{"formula": "ordered MoTe0.5Se1.5", "sg": "P3m1", "experiment": "MoTe0.5Se1.5 (alloy, P63/mmc): optical gap 1.42 eV (1 layer, photoluminescence peak)", "xc": "HSE06", "calculated band gap [eV]": 1.09}